First-principles data

CaMgO2 (Pmmn) / r2SCAN / bulk modulus: 136 GPa
Be₈BCl₃F₁₆ (Pmm2, #25) / HSE06 / calculated least direct gap: 6.39 eV
Na₂Nb₄O₁₁ (R-3c, #167) / r2SCAN / net moment: 0.00 μB/atom
fergusonite LuNbO₄ / r2SCAN / net moment: 0.00 μB/atom
AgVO₄ (C2/c, #15) / r²SCAN+U / density: 3.79 g/cm³ / energy above competing phases: 127 meV/atom
Ba3Ir4Ge16 (I4/mmm), (112) surface / r²SCAN+rVV10 / surface energy: 1.03 J/m2
GeAs₄S₈ (F-43m, #216) / G0W0 from r²SCAN / calculated band gap by G0W0: 1.49 eV
CrSnF7 (Imma) / HSE06 / calculated band gap: 5.59 eV
K₂BiPaO₆ (F-43m, #216) / r2SCAN / energy of formation: -2.34 eV/atom
Mg₄Mo₆O₁₅ (Fmm2, #42) / r2SCAN / density: 5.50 g/cm³ / energy above competing phases: 109 meV/atom / cohesive energy: 5.62 eV/atom
Ti₂PSe₂ (R-3m, #166) / PBEsol / density: 5.14 g/cm³ / states at Fermi level: 0.41 per eV per atom
Cd₅(SH)S₄Cl (Pmn2₁, #31) / DD-RSH-CAM / calculated band gap by DD-RSH-CAM: 3.10 eV
Ni₃Ir₄Zn (P-6m2, #187) / r2SCAN / density: 16.08 g/cm³ / energy above competing phases: 76 meV/atom / cohesive energy: 5.47 eV/atom / states at Fermi level: 1.14 per eV per atom
GaAlO3 (Pna21) / G0W0 from r²SCAN / calculated band gap by G0W0: 6.52 eV; vs observed: GaAlO3 (alloy, R-3c): band gap 6.45 eV (film, XPS energy-loss onset)
CaMn(CO3)2 (R-3) / r²SCAN+U / density: 3.18 g/cm³ / energy above competing phases: -1 meV/atom; vs observed: density 3.12 g/cm³ (kutnohorite)
Tl₄AgNb₃O₁₄ (R-3m, #166) / r2SCAN / density: 8.14 g/cm³ / energy above competing phases: 19 meV/atom / cohesive energy: 4.94 eV/atom
TaPt2 (Pnma), (100) surface / r2SCAN / work function: 4.56 eV
Zr₂Te (P4/nmm, #129) / r2SCAN / bulk modulus: 41 GPa
Cs₂Cu₂SnO₄ (C2/c, #15) / r2SCAN / energy of formation: -1.29 eV/atom
Zr₄W₃Re₅ (Amm2, #38) / r2SCAN / bulk modulus: 249 GPa
Ir₂Be₂Zn (P4/mbm, #127) / r2SCAN / density: 13.77 g/cm³ / energy above competing phases: 49 meV/atom / cohesive energy: 5.14 eV/atom / states at Fermi level: 0.24 per eV per atom
CsY₂AuO₄ (P-3m1, #164) / r2SCAN / density: 6.77 g/cm³ / energy above competing phases: 110 meV/atom / cohesive energy: 5.61 eV/atom
Ga₂Al₄O₉ (C2/m, #12) / r2SCAN / calculated band gap: 4.40 eV
Bi₈Se (P-3m1, #164) / r²SCAN+D4 / volume: 33.0 Å³/atom
HfV₁₁O₁₈ (P1, #1) / r2SCAN / energy of formation: -2.73 eV/atom
Ag₂MgGeO₄ (C2/m, #12) / r2SCAN / bulk modulus: 141 GPa
Ca5YGe3 (Cccm), (151) surface / r2SCAN / surface energy: 0.82 J/m2
Sc₉Hf₄Al₇C₁₆(0001) slab (R3m, #160) / r2SCAN (remark: on the ScAl3 side of (0001), C next to Sc, H to C) / energy of CH4's fragments side by side in r2SCAN: 0.47 eV
ZrZnIn (P6₃/mmc, #194) / r2SCAN / volume: 19.4 Å³/atom
Ca2Sc8Pt9 (P4/mmm) / r2SCAN / energy of formation: -1.21 eV/atom
GeC₁₁F₂₄ (P1, #1), no spin / rev-vdW-DF2 / calculated least direct gap: 1.35 eV
Ba6CaNi2W3O18 (I4/m) / r2SCAN / volume: 13.7 Å³/atom